We ran PET-OMAD-S+D3(BJ) (machine-learned potential) on a nanosheet of AlBP2 and found that its average in-plane Young's modulus of the sheet is 79.79 N/m.
When ScTaO4 (space group Cmc21) is calculated with LDA (remark: doubtful), the m_e* is 2.00 m_0.
We ran CHGNet 0.3.0 (machine-learned potential) on AlGaN2 (space group P4/mmm) and found that its mixing energy relative to AlN and GaN in the Fm-3m structure is 26.24 meV atom⁻¹.
We ran LDA on S_Se (site 1 of 2) in α-gold monoselenide (on 1 of 12 sublattice sites) and found that its density of states N(E) averaged over approximately E_F ± 0.4 eV is 0.174 states/eV per atom.
We ran PBEsol on NaCl-type lithium iodide and found that its maximum zone-centre vibrational frequency of the computational cell is 171.1 cm-1.
When GaN2Sc (space group P3m1) is calculated with PBE, the formation energy per atom is -1.00 eV per atom.
When a neutral Ge vacancy in rhombohedral GeSe (space group R3m) (32-atom cell, Ge-rich) is calculated with PET-OMat-S (machine-learned potential) (remark: doubtful: it includes the strain energy of another functional's geometry), the ΔE_f is 0.29 eV.
When Al_Ge (site 1 of 3) in Ge3N8Si3 (space group Cc) (on 1 of 6 sublattice sites) is calculated with PBE, the substitution energy is -1.21 eV.
We ran LDA on P_S in a sheet of CNb2S2 (x_P = 12.5%) and found that its density of states N(E) averaged over approximately E_F ± 0.4 eV is 0.295 states/eV per atom.
We ran PBEsol on AuSbTe2 (space group R3m) and found that its unit-cell edge length a is 4.145 Å, its c lattice constant is 21.28 Å, its mass density is 9.029 g/cm^3, its average distance from each atom to its closest neighbor is 2.870 Å and its shortest interatomic distance is 2.785 Å.
When MgO4Zn3 (space group R-3m) is calculated with r2SCAN, the calculated smallest valence-to-conduction band gap at the same k-point is 2.097 eV. In the lab, Mg0.25Zn0.75O (alloy, wurtzite, P63mc) shows a band gap of 3.8 eV (film, 300 K, optical absorption).
When a CuS3Ta(001) slab (space group Pnma) (5.8 Å slab) is calculated with HSE06, the EA is 4.80 eV.